Computed values

When SrSnO3 (perovskite, Pnma) is measured, the density is 6.434 g/cm³ (from unit-cell volume). r2SCAN meta-GGA predicts that cubic strontium tin oxide (space group Pm-3m, no. 221) has a ρ of 6.311 g/cm^3, an average nearest-neighbor distance of 2.198 Å, a cell length a of 4.060 Å and a mean bond length between the Sr site and its 12 nearest neighbours of 2.871 Å.
GGA-PBEsol predicts that rhombohedral NbHfAl4C5 (space group R3m, no. 160) has a ρ of 5.810 g/cm^3, an average nearest-neighbor distance of 2.052 Å, a cell length a of 3.280 Å, a unit cell dimension c of 40.43 Å and a mean bond length between the Nb site and its 6 nearest neighbours of 2.292 Å.
In the lab, Ga3Ti (I4/mmm) shows a = 3.795, c = 8.748 Å (diffraction). GGA-PBEsol gives D022-Ga3Ti (space group I4/mmm, no. 139) a ρ of 7.018 g/cm^3, an average nearest-neighbor distance of 2.649 Å, a cell length a of 3.746 Å, a unit cell dimension c of 8.670 Å and a mean bond length between the Ga site and its 12 nearest neighbours of 2.793 Å.
GGA-PBEsol gives rhombohedral Fe3RuC4 (space group R3, no. 146) a ρ of 7.479 g/cm^3, an average nearest-neighbor distance of 1.891 Å, a cell length a of 5.882 Å, a unit cell dimension c of 7.039 Å and a mean bond length between the C site and its 13 nearest neighbours of 2.441 Å.
GGA-PBEsol predicts that Sr2ZrTiO6 (space group P4mm) has a ρ of 5.213 g/cm^3, an average nearest-neighbor distance of 2.100 Å, a cell length a of 4.003 Å, a unit cell dimension c of 8.157 Å and a shortest interatomic distance involving Ti of 1.812 Å.
GGA-PBEsol predicts that MoSn (space group P63mc) has a ρ of 8.080 g/cm^3, an average nearest-neighbor distance of 2.632 Å, a cell length a of 4.371 Å, a unit cell dimension c of 10.66 Å and a mean bond length between the Mo site and its 4 nearest neighbours of 2.679 Å.
GGA-PBEsol predicts that hexagonal CoTa (space group P-6m2, no. 187) has a ρ of 14.14 g/cm^3, an average nearest-neighbor distance of 2.620 Å, a cell length a of 2.813 Å, a unit cell dimension c of 4.111 Å and a mean bond length between the Ta site and its 6 nearest neighbours of 2.620 Å.
GGA-PBE predicts that trigonal In2NSb (space group P3m1, no. 156) has a ρ of 6.089 g/cm^3, an average nearest-neighbor distance of 2.374 Å, a cell length a of 3.997 Å, a unit cell dimension c of 7.201 Å and a mean bond length between the N site and its 4 nearest neighbours of 2.313 Å.
DFT-LDA gives monoclinic ordered Al0.25Ga0.75Sb (space group Cm, no. 8) a ρ of 5.354 g/cm^3, an average nearest-neighbor distance of 2.624 Å, a cell length a of 15.95 Å, a length of lattice vector b of 4.285 Å, a unit cell dimension c of 7.413 Å and a conventional-cell β of 117.7 degrees.
DFT-LDA gives orthorhombic Sn2Ag3Au3 (space group Pmm2, no. 25) a ρ of 13.41 g/cm^3, an average nearest-neighbor distance of 2.895 Å, a cell length a of 4.748 Å, a length of lattice vector b of 5.871 Å, a unit cell dimension c of 5.118 Å and a mean bond length between the Au site and its 12 nearest neighbours of 2.933 Å.
GGA-PBE gives monoclinic ordered Sn0.25Si0.75O2 (space group C2, no. 5) a ρ of 2.812 g/cm^3, an average nearest-neighbor distance of 1.657 Å, a cell length a of 7.319 Å, a length of lattice vector b of 7.286 Å, a unit cell dimension c of 7.330 Å and a conventional-cell β of 90.44 degrees.
r2SCAN meta-GGA predicts that hexagonal platinum digermanide (space group P6/mmm, no. 191) has a ρ of 11.15 g/cm^3, an average nearest-neighbor distance of 2.693 Å, a cell length a of 4.595 Å, a unit cell dimension c of 2.772 Å and a shortest interatomic distance involving Pt of 2.772 Å.
Experiment gives BiNaSe2 (NaCl type, disordered cations, Fm-3m) a density of 6.4 g/cm³ (powder, pycnometer). GGA-PBEsol predicts that rhombohedral BiNaSe2 (space group R3m, no. 160) has a ρ of 4.835 g/cm^3, an average nearest-neighbor distance of 2.730 Å, a cell length a of 4.911 Å, a unit cell dimension c of 19.23 Å and a mean bond length between the Na site and its 4 nearest neighbours of 2.886 Å.
DFT-LDA predicts that monoclinic HfSiN2O (space group Cc, no. 9) has a ρ of 5.626 g/cm^3, an average nearest-neighbor distance of 1.717 Å, a cell length a of 9.993 Å, a length of lattice vector b of 5.579 Å, a unit cell dimension c of 5.309 Å and a conventional-cell β of 91.34 degrees.
GGA-PBEsol gives tetragonal ordered HgS0.5Se0.5 (space group P4/nmm, no. 129) a ρ of 9.792 g/cm^3, an average nearest-neighbor distance of 2.714 Å, a cell length a of 3.946 Å, a unit cell dimension c of 11.16 Å and a mean bond length between the Hg site and its 6 nearest neighbours of 2.790 Å.
GGA-PBEsol predicts that orthorhombic Nb2WHf2N5 (space group Immm, no. 71) has a ρ of 12.36 g/cm^3, an average nearest-neighbor distance of 2.192 Å, a cell length a of 3.114 Å, a length of lattice vector b of 4.405 Å, a unit cell dimension c of 15.60 Å and a mean bond length between the W site and its 6 nearest neighbours of 2.177 Å.
When unstrained ScN (NaCl type, Fm-3m) is measured, the density is 4.34 g/cm³ (298 K). GGA-PBEsol gives rock-salt ScN (space group Fm-3m) (+0.5% uniaxial strain along [001]) a ρ of 4.364 g/cm^3, an average nearest-neighbor distance of 2.234 Å, a shortest bond length from Sc to its first coordination sphere of 2.234 Å, a largest Sc–ligand distance in the first coordination shell of 2.247 Å and an average strain perpendicular to the loading direction of -0.099 %.
r2SCAN meta-GGA predicts that tetragonal Sc2MgO4 (space group I4/mmm, no. 139) has a ρ of 3.919 g/cm^3, an average nearest-neighbor distance of 1.890 Å, a cell length a of 3.727 Å, a unit cell dimension c of 10.87 Å and a mean bond length between the Sc site and its 9 nearest neighbours of 2.467 Å.
GGA-PBEsol predicts that trigonal Sn6PdAu5 (space group P-3m1, no. 164) has a ρ of 11.36 g/cm^3, an average nearest-neighbor distance of 2.792 Å, a cell length a of 4.269 Å, a unit cell dimension c of 16.71 Å and a mean bond length between the Pd site and its 8 nearest neighbours of 2.759 Å.
GGA-PBEsol gives cubic LuCaNa3Se4 (space group P-43m, no. 215) a ρ of 3.750 g/cm^3, an average nearest-neighbor distance of 2.757 Å, a cell length a of 6.428 Å and a mean bond length between the Lu site and its 4 nearest neighbours of 2.704 Å.
GGA-PBE predicts that L12 Ni3Fe (space group Pm-3m) (+1% biaxial strain in the (001) plane) has a ρ of 8.589 g/cm^3, an average nearest-neighbor distance of 2.503 Å, a shortest bond length from Ni to its first coordination sphere of 2.503 Å, a largest Ni–ligand distance in the first coordination shell of 2.531 Å and a strain perpendicular to the (001) plane of -1.200 %.
PBE+D3(BJ) predicts that SbVP2I2 (space group P-6m2) has a ρ of 5.437 g/cm^3, an average nearest-neighbor distance of 2.709 Å, a cell length a of 3.700 Å, a unit cell dimension c of 12.58 Å and a mean bond length between the I site and its 3 nearest neighbours of 3.148 Å.
GGA-PBE gives tetragonal SnTiSr2O6 (space group P4/mmm, no. 123) a ρ of 5.576 g/cm^3, an average nearest-neighbor distance of 2.145 Å, a cell length a of 4.031 Å, a unit cell dimension c of 8.024 Å and a mean bond length between the Sr site and its 12 nearest neighbours of 2.846 Å.
GGA-PBE gives yttrium hafnate pyrochlore (under uniaxial strain of -0.5% in the [110] direction) a ρ of 7.435 g/cm^3, an average nearest-neighbor distance of 2.125 Å, a shortest bond length from Y to its first coordination sphere of 2.269 Å, a largest Y–ligand distance in the first coordination shell of 2.523 Å and an average strain perpendicular to the loading direction of 0.134 %.
GGA-PBEsol predicts that tetragonal ordered CdS0.5Se0.5 (space group P-4m2, no. 115) has a ρ of 5.266 g/cm^3, an average nearest-neighbor distance of 2.561 Å, a cell length a of 4.215 Å, a unit cell dimension c of 5.961 Å and a mean bond length between the Cd site and its 4 nearest neighbours of 2.582 Å.
GGA-PBE predicts that Co2PdNiAs2 (space group P-62m) has a ρ of 9.117 g/cm^3, an average nearest-neighbor distance of 2.390 Å, a cell length a of 6.487 Å, a unit cell dimension c of 6.489 Å and a mean bond length between the Pd site and its 4 nearest neighbours of 2.455 Å.
GGA-PBE predicts that monoclinic ZnAg2SiSe4 (space group C2, no. 5) (C2 atomic arrangement) has a ρ of 5.109 g/cm^3, an average nearest-neighbor distance of 2.401 Å, a cell length a of 8.581 Å, a length of lattice vector b of 10.88 Å, a unit cell dimension c of 13.73 Å and a conventional-cell β of 108.0 degrees.
In the lab, SiC (carborundum) shows a density of 3.17 g/cm³. GGA-PBE gives hexagonal carborundum (space group P-6m2, no. 187) a ρ of 3.629 g/cm^3, an average nearest-neighbor distance of 2.097 Å, a cell length a of 2.873 Å, a unit cell dimension c of 2.567 Å and a shortest interatomic distance involving Si of 2.097 Å.
Experiment gives Cu2O (Pn-3m) a density of 6 g/cm³ (293 to 298 K) and a = 4.27 Å. GGA-PBEsol predicts that Cu2O (space group Pn-3m) has a ρ of 6.322 g/cm^3, an average nearest-neighbor distance of 1.827 Å, a cell length a of 4.220 Å and a mean bond length between the Cu site and its 2 nearest neighbours of 1.827 Å.
Experimentally, Zn3Mn (Pm-3m) has a = 3.86 Å (diffraction). GGA-PBE predicts that L12 Zn3Mn (space group Pm-3m, no. 221) (remark: not the ground state) has a ρ of 7.569 g/cm^3, an average nearest-neighbor distance of 2.690 Å, a cell length a of 3.805 Å and a mean bond length between the Mn site and its 12 nearest neighbours of 2.690 Å.
Measurements on LiH2OI (phase not stated) find a density of 3.13 g/cm³. GGA-PBEsol gives orthorhombic LiH2OI (space group Cmcm, no. 63) a ρ of 3.419 g/cm^3, an average nearest-neighbor distance of 1.515 Å, a cell length a of 8.662 Å, a length of lattice vector b of 8.325 Å, a unit cell dimension c of 8.182 Å and a mean bond length between the I site and its 2 nearest neighbours of 2.540 Å.
GGA-PBE gives trigonal BAlAs2 (space group P3m1, no. 156) a ρ of 4.178 g/cm^3, an average nearest-neighbor distance of 2.203 Å, a cell length a of 3.702 Å, a unit cell dimension c of 6.285 Å and a mean bond length between the B site and its 4 nearest neighbours of 2.204 Å.